First-principles data

- rhombohedral FePt₃ (space group #166): DFT-r2SCAN longitudinal acoustic velocity (polycrystalline average) 4.353 km/s, transverse sound velocity vt of the polycrystalline aggregate 2.068 km/s, ΘD (elastic) 282.9 K
- cubic W₄NiGaS₈ (space group #216): PET-OMat-S (machine-learned potential) longitudinal acoustic velocity (polycrystalline average) 4.274 km/s, transverse sound velocity vt of the polycrystalline aggregate 1.608 km/s, ΘD (elastic) 209.2 K
- orthorhombic Zr₆FeGa₅ (space group #71): DFT-PBEsol longitudinal acoustic velocity (polycrystalline average) 4.906 km/s, transverse sound velocity vt of the polycrystalline aggregate 2.507 km/s, ΘD (elastic) 320.6 K
- cubic CdHg₃S₄ (space group #215), on the lattice of MgHg3S4: MACE-MPA-0 (machine-learned potential) longitudinal acoustic velocity (polycrystalline average) 3.369 km/s, transverse sound velocity vt of the polycrystalline aggregate 1.425 km/s, ΘD (elastic) 161.8 K
- CuSnSb (space group F-43m): PET-OMAD-S (machine-learned potential) longitudinal acoustic velocity (polycrystalline average) 3.333 km/s, transverse sound velocity vt of the polycrystalline aggregate 1.040 km/s, ΘD (elastic) 124.9 K
- cubic BZO: SevenNet-l3i5 (machine-learned potential) longitudinal acoustic velocity (polycrystalline average) 6.690 km/s, transverse sound velocity vt of the polycrystalline aggregate 3.853 km/s, ΘD (elastic) 511.8 K [experiment: Debye temperature = 544 K (from elastic constants, ultrasonic pulse echo)]
- cubic Cs₂LiSbCl₆ (space group #225): PET-OMAD-S (machine-learned potential) longitudinal acoustic velocity (polycrystalline average) 3.227 km/s, transverse sound velocity vt of the polycrystalline aggregate 1.802 km/s, ΘD (elastic) 196.5 K
- cubic MgRuIrSn (space group #216): MACE-MPA-0 (machine-learned potential) longitudinal acoustic velocity (polycrystalline average) 4.912 km/s, transverse sound velocity vt of the polycrystalline aggregate 2.610 km/s, ΘD (elastic) 344.9 K
- cubic CaCu₄Sb₁₂ (space group #204): PET-OMat-S (machine-learned potential) longitudinal acoustic velocity (polycrystalline average) 3.421 km/s, transverse sound velocity vt of the polycrystalline aggregate 1.476 km/s, ΘD (elastic) 168.6 K
- tetragonal CdCoO₂ (space group #123): DFT-r2SCAN longitudinal acoustic velocity (polycrystalline average) 5.800 km/s, transverse sound velocity vt of the polycrystalline aggregate 2.901 km/s, ΘD (elastic) 427.9 K
- orthorhombic Hf₂ZrVN₄ (space group #47): DFT-HSE06 longitudinal acoustic velocity (polycrystalline average) 6.934 km/s, transverse sound velocity vt of the polycrystalline aggregate 4.113 km/s, ΘD (elastic) 605.4 K
- cubic Cr₃Co (space group #223): PET-OMat-S (machine-learned potential) longitudinal acoustic velocity (polycrystalline average) 6.763 km/s, transverse sound velocity vt of the polycrystalline aggregate 3.640 km/s, ΘD (elastic) 540.1 K
- cubic Cs₂NpCl₆ (space group #225): DFT-r2SCAN (remark: doubtful) longitudinal acoustic velocity (polycrystalline average) 2.173 km/s, transverse sound velocity vt of the polycrystalline aggregate 1.192 km/s, ΘD (elastic) 122.1 K
- face-centered cubic ruthenium metal: MACE-MPA-0 (machine-learned potential) longitudinal acoustic velocity (polycrystalline average) 7.131 km/s, transverse sound velocity vt of the polycrystalline aggregate 4.238 km/s, ΘD (elastic) 579.1 K [experiment: Ru (P63/mmc): longitudinal speed of sound = 6.75 km/s (single crystal); Ru (hcp, P63/mmc): transverse speed of sound = 3740 m/s, or 3.74 km/s; Ru (hexagonal, P63/mmc): Debye temperature = 600 K (approximate)]
- cubic CsYbBr₃ (space group #221): DFT-r2SCAN longitudinal acoustic velocity (polycrystalline average) 3.004 km/s, transverse sound velocity vt of the polycrystalline aggregate 1.713 km/s, ΘD (elastic) 171.7 K
- TaPt3 (space group Pm-3m): PET-OMat-S (machine-learned potential) longitudinal acoustic velocity (polycrystalline average) 4.260 km/s, transverse sound velocity vt of the polycrystalline aggregate 1.740 km/s, ΘD (elastic) 233.1 K
- cubic TaMnCoAl (space group #216): PET-OMat-S+D3(BJ) (machine-learned potential) longitudinal acoustic velocity (polycrystalline average) 6.191 km/s, transverse sound velocity vt of the polycrystalline aggregate 3.596 km/s, ΘD (elastic) 509.2 K
- alpha-cesium lead trichloride: DFT (LDA) longitudinal acoustic velocity (polycrystalline average) 3.252 km/s, transverse sound velocity vt of the polycrystalline aggregate 1.615 km/s, ΘD (elastic) 166.3 K [experiment: longitudinal speed of sound = 2.594 km/s (cubic perovskite, single crystal, 323 K, isotropic Hill average from single-crystal elastic constants, ultrasonic pulse), transverse speed of sound = 1.166 km/s (cubic perovskite, single crystal, 323 K, isotropic Hill average from single-crystal elastic constants, ultrasonic pulse), Debye temperature = 119 K (cubic perovskite, 323 K, from elastic constants, from Hill average velocities, pulse ultrasonic elastic constants)]
- cubic Ca₆SnSiNF (space group #216): DFT (LDA) longitudinal acoustic velocity (polycrystalline average) 6.116 km/s, transverse sound velocity vt of the polycrystalline aggregate 3.826 km/s, ΘD (elastic) 454.6 K
- cubic V₃PtN (space group #221): MACE-MPA-0 (machine-learned potential) longitudinal acoustic velocity (polycrystalline average) 6.207 km/s, transverse sound velocity vt of the polycrystalline aggregate 3.211 km/s, ΘD (elastic) 465.8 K
- LiMgCoPb (space group F-43m): MACE-MPA-0 (machine-learned potential) longitudinal acoustic velocity (polycrystalline average) 3.705 km/s, transverse sound velocity vt of the polycrystalline aggregate 2.120 km/s, ΘD (elastic) 274.6 K
- tetragonal HfZrCoSi₂ (space group #119): DFT-r2SCAN longitudinal acoustic velocity (polycrystalline average) 5.176 km/s, transverse sound velocity vt of the polycrystalline aggregate 2.485 km/s, ΘD (elastic) 325.6 K
- cubic Mo₄RhPt (space group #216): PET-OMat-S (machine-learned potential) longitudinal acoustic velocity (polycrystalline average) 4.973 km/s, transverse sound velocity vt of the polycrystalline aggregate 2.151 km/s, ΘD (elastic) 287.6 K
- CoPtAgCu (space group Pmm2): DFT-HSE06 longitudinal acoustic velocity (polycrystalline average) 3.946 km/s, transverse sound velocity vt of the polycrystalline aggregate 1.733 km/s, ΘD (elastic) 238.2 K
- tetragonal TaZnAl₂ (space group #123): HSE12s longitudinal acoustic velocity (polycrystalline average) 5.561 km/s, transverse sound velocity vt of the polycrystalline aggregate 3.256 km/s, ΘD (elastic) 432.0 K
- Pt3Co2 (space group Cmmm): DFT-PBEsol longitudinal acoustic velocity (polycrystalline average) 4.696 km/s, transverse sound velocity vt of the polycrystalline aggregate 2.316 km/s, ΘD (elastic) 325.5 K
- GaAlBAs3 (space group Cm): DFT-PBEsol longitudinal acoustic velocity (polycrystalline average) 5.783 km/s, transverse sound velocity vt of the polycrystalline aggregate 3.395 km/s, ΘD (elastic) 417.3 K
- CoCu5 (space group P2/m), on the lattice of AlCu5: DFT-r2SCAN longitudinal acoustic velocity (polycrystalline average) 4.721 km/s, transverse sound velocity vt of the polycrystalline aggregate 2.321 km/s, ΘD (elastic) 339.6 K
- cubic LiRhNiGa (space group #216): PET-OMat-S (machine-learned potential) longitudinal acoustic velocity (polycrystalline average) 5.318 km/s, transverse sound velocity vt of the polycrystalline aggregate 2.871 km/s, ΘD (elastic) 412.8 K
- NbRuCo4 (space group F-43m): DFT-PBEsol longitudinal acoustic velocity (polycrystalline average) 6.194 km/s, transverse sound velocity vt of the polycrystalline aggregate 3.290 km/s, ΘD (elastic) 479.8 K
- orthorhombic SrV₂O₄ (space group #63): DFT-r2SCAN longitudinal acoustic velocity (polycrystalline average) 7.540 km/s, transverse sound velocity vt of the polycrystalline aggregate 4.186 km/s, ΘD (elastic) 620.0 K
- ZrRu2Sn (space group Fm-3m): PET-OMat-S (machine-learned potential) longitudinal acoustic velocity (polycrystalline average) 5.656 km/s, transverse sound velocity vt of the polycrystalline aggregate 3.171 km/s, ΘD (elastic) 409.3 K